Calculated properties

AM05 run on Cu2BaGeS4 (P3121, trigonal), at a pressure of 1 GPa finished: calculated band gap = 1.14 eV; vs lab value: Cu2BaGeS4 (P3121) at ambient pressure: band gap = 2.47 eV (powder)
M06-SX run on WSn2MgO6 (R3, rhombohedral) finished: calculated band gap = 2.94 eV
DFT-PBEsol run on Al9TiY2 (P-3m1, trigonal) finished: calculated band gap = 0.00 eV
hybrid DFT (HSE06) run on Ti3Si4C7 (R3m, rhombohedral), +2% isotropic strain within the (10-10) plane finished: calculated band gap = 1.27 eV